1. Si2GeSn (P3m1): DFT-r2SCAN formation energy 0.14 eV per atom
2. vacancy-ordered double perovskite rubidium hexachloroplatinate: DFT-r2SCAN formation energy -1.48 eV per atom; vs experiment: formation enthalpy = -1245.6 kJ/mol (298 K)
3. Lu2Zn17 (R-3m): DFT-r2SCAN formation energy -0.23 eV per atom
4. CdPbSeTe (R3m): DFT-PBEsol formation energy -0.39 eV per atom
5. Al7P3As4 (C2): vdW-DF-cx (remark: doubtful: it includes the strain energy of another functional's geometry) formation energy -0.54 eV per atom
6. HfZr5C2N4 (Pm): PET-OMat-S (machine-learned potential) formation energy -1.57 eV per atom
7. Ag2CuSn intermetallic (Pmn21): DFT-PBEsol formation energy 0.01 eV per atom
8. magnesium hafnium oxide MgHf2O5 (Cmcm): DFT-r2SCAN (remark: doubtful: it includes the strain energy of another functional's geometry) formation energy -3.66 eV per atom
9. ZrSiC2 (R3m): DFT-PBE formation energy 0.00 eV per atom
10. Zn4TeSeS2 (P-42m): DFT-PBEsol formation energy -0.63 eV per atom
11. WNbTe3Se, two-dimensional structure: DFT-PBEsol formation energy -0.33 eV per atom
12. IrNiGeSi (Pmm2): DFT-r2SCAN formation energy -0.33 eV per atom
13. Ti2TaCo9 intermetallic (P4/mmm): PW91 formation energy -0.23 eV per atom
14. Al4P2NAs (Pm): TPSS (remark: doubtful: it includes the strain energy of another functional's geometry) formation energy -0.57 eV per atom
15. Zn4Hg2Se5Te (P3m1): WC (remark: doubtful: it includes the strain energy of another functional's geometry) formation energy -0.40 eV per atom
16. hafnium zirconium aluminum carbide HfZr2AlC4 (Pmmm): SevenNet-0 (machine-learned potential) formation energy -0.52 eV per atom
17. B2 rhodium aluminide: PET-OMAD-S (machine-learned potential) formation energy -1.10 eV per atom; vs experiment: formation enthalpy = -212.7 kJ/mol (powder, direct synthesis calorimetry)
18. Ag8K2Te3Se3 (Pmm2): DFT-r2SCAN (remark: doubtful: it includes the strain energy of another functional's geometry) formation energy -0.36 eV per atom
19. HfZrSe2Te2 (C2/m), sheet, 1 layer: rev-vdW-DF2 formation energy -1.02 eV per atom
20. mercury zinc selenide Hg4ZnSe5 (R3m): PET-OMAD-S (machine-learned potential) formation energy -0.28 eV per atom
21. ZrPtSn (F-43m): optB88-vdW (remark: doubtful: it includes the strain energy of another functional's geometry) formation energy -0.97 eV per atom
22. LiH2N (Fddd): DFT-r2SCAN formation energy -0.56 eV per atom; vs experiment: LiH2N (I-4): formation enthalpy = -179.5 kJ/mol, or -0.4651 eV/atom (powder, 298.15 K, National Bureau of Standards selected thermochemical value)
23. palladium nickel germanide PdNiGe (Amm2): DFT-PBE formation energy -0.39 eV per atom
24. BiSnSbTe4 (P2): PET-OMat-S (machine-learned potential) formation energy -0.13 eV per atom